First-principles data

Al2YN3 [Cm]; DFT-PBE; mean distance from the Y site to its 4 nearest neighbours 2.221 Å
Rh2BaB2 [I4/mmm]; PET-OMat-S (machine-learned potential); volume 17.9 Å³ per atom; vs experiment: volume = 17.24 Å³/atom (diffraction)
SnMgGe2O7 [C2]; DFT (r2SCAN); computed band gap 3.44 eV
Nb2LiKO6 [R32], under an applied pressure of 12 GPa; DFT-PBE; volume 11.4 Å³ per atom
Ge2STe [Cm]; SevenNet-0 (machine-learned potential); volume 26.1 Å³ per atom
alpha-Mg3Sb2, using the Mg3Bi2 cell parameters; DFT-PBE (remark: doubtful: the gap is so narrow that the bands may be crossed or inverted); computed band gap 0.03 eV; vs experiment: unstrained Mg3Sb2 (hexagonal, P-3m1): band gap = 0.82 eV
TiZrP2Cl2, sheet, ε_biax = +0.5% in plane; DFT-PBE (remark: doubtful); density of states within about 0.2 eV of the Fermi level 0.112 states/eV per atom
wurtzite AlN [P63mc], -4.5% biaxial strain in the (11-20) plane, other dimensions held; PBEsol0; computed band gap 6.78 eV; vs experiment: unstrained AlN (P63mc): band gap = 6.23 eV (300 K)
FeMg2OF4 [Cmcm]; DFT (r2SCAN); magnetic moment 0.50 μB per atom
GaIn3As4 [Pmm2], (001) in-plane biaxial strain of -1%; DFT-PBEsol; lattice constant a 4.183 Å; lattice constant b 8.390 Å; lattice constant c 6.041 Å; density 5.591 g/cm³; mean distance to the nearest neighbour 2.542 Å; shortest distance from Ga to its first shell of neighbours 2.467 Å
ZnCdTe2 [P3m1], (0001) in-plane biaxial strain of +1.5%; PET-OMAD-S (machine-learned potential); volume 31.7 Å³ per atom
Ga3InTe4 [P3m1]; PET-MAD-S 1.6+D3(BJ) (machine-learned potential); formation energy -0.43 eV per atom
SnHfPb2O6 [P4/mmm]; DFT-PBE; formation energy -1.99 eV per atom
Pd3Sn [P-6m2], -1.2% biaxial strain in the (0001) plane; DFT (LDA); strain normal to the (0001) plane 1.272 %
AlGaIn2O6 [Cm], +0.8% uniaxial deformation along [010]; DFT-PBE; volume 12.2 Å³ per atom
ZnAu2SiS4 [I-42m], under an applied pressure of 4 GPa; DFT (r2SCAN); volume 19.5 Å³ per atom
AlSb [F-43m], (111) biaxial strain, ε_∥ = +4.5%, ε_⊥ = 0; PBE0; computed smallest direct gap 1.985 eV; vs experiment: unstrained AlSb (zincblende, F-43m): smallest direct gap = 2.3 eV (295 K, critical point E0, electroreflectance)
Na4SiGeO6 [Cm]; PBEsol0; computed smallest direct gap 5.867 eV
VWO4 [Cmmm]; DFT-PBE (remark: doubtful: it includes the strain energy of another functional's geometry); formation energy -2.12 eV per atom
bcc Co; DFT (LDA); volume 10.2 Å³ per atom; vs experiment: Co (Fm-3m): volume = 11.17 Å³/atom (diffraction)
VWAs2Cl2 [P-6m2]; r2SCAN+rVV10; density of states within about 0.2 eV of the Fermi level 0.564 states/eV per atom
AlGaN2 [P3m1]; DFT-PBEsol; computed smallest direct gap 2.578 eV
rock-salt TiN, ε = +1.5% along [111], all other strain components zero; DFT-PBEsol; lowest optical phonon at the zone centre (negative if imaginary) 515.5 cm⁻¹
hexagonal NbB2, +1% uniaxial deformation along [1-100]; DFT (r2SCAN); computed band gap 0.00 eV; vs experiment: unstrained NbB2 (P6/mmm): band gap = 0 eV (a metal, no gap)